PBE+U predicts that VAlCaO5 (No. 152) has a lattice constant a of 7.079 Å and a lattice constant c of 7.935 Å. GGA-PBEsol gives NbBiBa2O6 (No. 123) a lattice constant a of 4.279 Å, a lattice constant c of 8.547 Å, a density of 7.135 g/cm³, a mean distance to the nearest neighbour of 2.246 Å, a shortest distance from Ba to its first shell of neighbours of 3.009 Å and a longest distance from Ba to its first shell of neighbours of 3.039 Å. GGA-PBEsol gives Ni6PtCoSi8 (No. 6) (at 5 GPa) a lattice constant a of 5.092 Å, a lattice constant b of 3.341 Å, a lattice constant c of 11.15 Å, a density of 7.274 g/cm³, a mean distance to the nearest neighbour of 2.260 Å and a shortest distance from Pt to its first shell of neighbours of 2.351 Å. r²SCAN predicts that Si4C3Ge (No. 38) (+0.8% uniaxial strain along [010]) has a lattice constant a of 3.203 Å, a lattice constant b of 6.715 Å, a lattice constant c of 9.419 Å, a density of 3.624 g/cm³, a mean distance to the nearest neighbour of 1.960 Å and a shortest distance from Ge to its first shell of neighbours of 2.222 Å. r²SCAN predicts that ordered Ta0.5Nb0.5As0.25P0.75 (No. 5) (-2% uniaxial strain along [100]) has a lattice constant a of 4.659 Å, a lattice constant b of 11.61 Å, a lattice constant c of 4.754 Å, a density of 9.244 g/cm³, a mean distance to the nearest neighbour of 2.516 Å and a shortest distance from P to its first shell of neighbours of 2.500 Å. PBE+U predicts that Tl6VO5 (I4mm) has a lattice constant a of 7.519 Å and a lattice constant c of 11.62 Å. r²SCAN predicts that Al2GaAs3 (No. 8) (Cm order with 39% unlike pairs) has a lattice constant a of 13.31 Å, a lattice constant b of 4.014 Å, a lattice constant c of 11.34 Å, a density of 4.223 g/cm³, a mean distance to the nearest neighbour of 2.455 Å and a β of the conventional cell of 115.2 °. PBE+D3(BJ) gives VAlAs2I2 (No. 8) (-4.5% uniaxial strain along [010]) a lattice constant a of 14.88 Å, a lattice constant b of 3.526 Å, a lattice constant c of 6.035 Å, a density of 5.359 g/cm³, a mean distance to the nearest neighbour of 2.561 Å and a shortest distance from As to its first shell of neighbours of 2.437 Å. GGA-PBEsol gives Nb2HfCN2 (No. 164) a lattice constant a of 3.149 Å, a lattice constant c of 7.672 Å, a density of 10.19 g/cm³ and a mean distance to the nearest neighbour of 2.200 Å. r²SCAN gives K2ZrWO6 (P4/mmm) (at 9 GPa) a lattice constant a of 3.977 Å, a lattice constant c of 8.029 Å, a density of 5.875 g/cm³, a mean distance to the nearest neighbour of 2.103 Å, a shortest distance from K to its first shell of neighbours of 2.774 Å and a longest distance from K to its first shell of neighbours of 2.877 Å. r²SCAN gives Cu3Se2 (No. 35) a lattice constant a of 8.955 Å, a lattice constant b of 8.956 Å, a lattice constant c of 4.327 Å, a density of 6.671 g/cm³, a mean distance to the nearest neighbour of 2.435 Å and a shortest distance from Cu to its first shell of neighbours of 2.414 Å. Measurements on Cu3Se2 (umangite, P-421m) find a density of 6.604 g/cm³ (X-ray density). PBE+D3(BJ) gives ordered W0.2Mo0.8S2 (No. 8) (+3% biaxial strain in the (100) plane) a lattice constant a of 14.86 Å, a lattice constant b of 3.248 Å, a lattice constant c of 11.23 Å, a density of 5.447 g/cm³, a mean distance to the nearest neighbour of 2.398 Å and a shortest distance from Mo to its first shell of neighbours of 2.392 Å. GGA-PBEsol gives Cd3STe2 (P3m1) a lattice constant a of 4.420 Å, a lattice constant c of 10.85 Å, a density of 5.649 g/cm³ and a mean distance to the nearest neighbour of 2.658 Å. GGA-PBEsol gives CrVO4-type PVO4 (No. 63) (spins ferromagnetic) a lattice constant a of 5.207 Å, a lattice constant b of 7.813 Å, a lattice constant c of 6.277 Å, a density of 3.796 g/cm³ and a mean distance to the nearest neighbour of 1.607 Å. In the lab, PVO4 (Cmcm) shows a = 5.232, b = 7.774, c = 6.285 Å (diffraction, on the paper's own axes). r²SCAN+D3(BJ) gives Si2O3H2 (No. 148) (-1.2% uniaxial strain along [0001]) a lattice constant a of 8.896 Å, a lattice constant c of 14.59 Å, a density of 2.116 g/cm³, a mean distance to the nearest neighbour of 1.526 Å, a shortest distance from Si to its first shell of neighbours of 1.451 Å and a longest distance from Si to its first shell of neighbours of 1.624 Å. In the lab, unstrained Si2O3H2 (R-3) shows a density of 1.88 g/cm³ (293 K). In the lab, unstrained Si2O3H2 (R-3) shows a = 9.131, c = 15.357 Å (diffraction). GGA-PBE predicts that Sn2SSe (R-3m) has a lattice constant a of 4.211 Å, a lattice constant c of 20.62 Å, a density of 5.483 g/cm³ and a mean distance to the nearest neighbour of 2.957 Å. GGA-PBE gives CoMnLi2As2 (No. 115) (+2.4% biaxial strain in the (001) plane) (remark: doubtful) a lattice constant a of 3.908 Å, a lattice constant c of 6.155 Å, a density of 4.904 g/cm³, a mean distance to the nearest neighbour of 2.505 Å, a shortest distance from Co to its first shell of neighbours of 2.417 Å and a longest distance from Co to its first shell of neighbours of 2.834 Å. GGA-PBE predicts that ordered Hf0.5Zr0.25Ti0.25O2 (No. 25) (at 10 GPa) has a lattice constant a of 3.510 Å, a lattice constant b of 3.511 Å, a lattice constant c of 10.20 Å, a density of 8.244 g/cm³, a mean distance to the nearest neighbour of 2.023 Å and a shortest distance from Ti to its first shell of neighbours of 1.983 Å. GGA-PBE gives AlSc6YN8 (No. 25) a lattice constant a of 3.187 Å, a lattice constant b of 4.563 Å, a lattice constant c of 12.78 Å, a density of 4.448 g/cm³ and a mean distance to the nearest neighbour of 2.225 Å. GGA-PBEsol gives Pd3CoSi4 (No. 6) (-1.2% biaxial strain in the (001) plane) a lattice constant a of 5.402 Å, a lattice constant b of 3.301 Å, a lattice constant c of 6.079 Å, a density of 7.516 g/cm³, a mean distance to the nearest neighbour of 2.349 Å and a shortest distance from Si to its first shell of neighbours of 2.295 Å. GGA-PBE gives PdCo2 (No. 164) a lattice constant a of 2.632 Å, a lattice constant c of 6.314 Å, a density of 9.831 g/cm³ and a mean distance to the nearest neighbour of 2.502 Å. GGA-PBEsol gives Ni2PtMn3Sb3 (No. 156) a lattice constant a of 4.182 Å, a lattice constant c of 10.33 Å, a density of 8.944 g/cm³, a mean distance to the nearest neighbour of 2.523 Å, a shortest distance from Mn to its first shell of neighbours of 2.496 Å and a longest distance from Mn to its first shell of neighbours of 2.930 Å. PBE+D3(BJ) gives ordered ZrS0.5Se0.5Te (No. 156) a lattice constant a of 3.736 Å, a lattice constant c of 12.98 Å, a density of 5.806 g/cm³, a mean distance to the nearest neighbour of 2.720 Å, a shortest distance from S to its first shell of neighbours of 2.552 Å and a longest distance from S to its first shell of neighbours of 2.552 Å. GGA-PBEsol gives GaPt8Sc2Sb (No. 160) (at 6 GPa) a lattice constant a of 5.208 Å, a lattice constant c of 25.71 Å, a density of 15.19 g/cm³, a mean distance to the nearest neighbour of 2.683 Å, a shortest distance from Sc to its first shell of neighbours of 2.855 Å and a longest distance from Sc to its first shell of neighbours of 3.428 Å. GGA-PBEsol predicts that ordered AlAs0.8Sb0.2 (No. 160) (+1.6% uniaxial strain along [0001]) has a lattice constant a of 4.071 Å, a lattice constant c of 50.91 Å, a density of 3.793 g/cm³, a mean distance to the nearest neighbour of 2.494 Å, a shortest distance from As to its first shell of neighbours of 2.479 Å and a longest distance from As to its first shell of neighbours of 2.489 Å. GGA-PBE gives LiGe3O4 (No. 65) (at 20 GPa) a lattice constant a of 6.258 Å, a lattice constant b of 8.523 Å, a lattice constant c of 3.112 Å, a density of 5.779 g/cm³, a mean distance to the nearest neighbour of 2.097 Å and a mean distance from the Ge site to its 6 nearest neighbours of 2.217 Å. GGA-PBE predicts that ordered Sc0.6In0.4N (No. 139) has a lattice constant a of 3.244 Å, a lattice constant c of 23.03 Å, a density of 5.953 g/cm³, a mean distance to the nearest neighbour of 2.249 Å, a shortest distance from N to its first shell of neighbours of 2.200 Å and a longest distance from N to its first shell of neighbours of 2.387 Å. GGA-PBEsol predicts that InLi2La (No. 225) (at 1 GPa) has a lattice constant a of 6.977 Å, a density of 5.233 g/cm³, a mean distance to the nearest neighbour of 3.021 Å, a shortest distance from In to its first shell of neighbours of 3.021 Å, a longest distance from In to its first shell of neighbours of 3.021 Å and a change in volume of -2.202 %. GGA-PBEsol predicts that ordered W0.5Mo1.5N (No. 44) (+1.5% biaxial strain in the (001) plane) has a lattice constant a of 4.244 Å, a lattice constant b of 4.271 Å, a lattice constant c of 7.927 Å, a density of 11.55 g/cm³, a mean distance to the nearest neighbour of 2.073 Å and a shortest distance from W to its first shell of neighbours of 2.062 Å. PBE+D3(BJ) gives V2O5 (No. 63) a lattice constant a of 3.548 Å, a lattice constant b of 9.869 Å, a lattice constant c of 11.49 Å, a density of 3.003 g/cm³ and a mean distance to the nearest neighbour of 1.699 Å. In experiments on V2O5 (α, Pmmn), the density is 3.4 g/cm³. GGA-PBEsol gives HgCd5S6 (No. 8) a lattice constant a of 21.45 Å, a lattice constant b of 4.134 Å, a lattice constant c of 7.152 Å, a density of 5.303 g/cm³, a mean distance to the nearest neighbour of 2.527 Å and a β of the conventional cell of 109.4 °. PBE+D3(BJ) predicts that PtNbS4 (No. 10) (at 0.5 GPa) has a lattice constant a of 5.380 Å, a lattice constant b of 3.488 Å, a lattice constant c of 5.932 Å, a density of 6.210 g/cm³, a mean distance to the nearest neighbour of 2.421 Å and a shortest distance from Nb to its first shell of neighbours of 2.438 Å.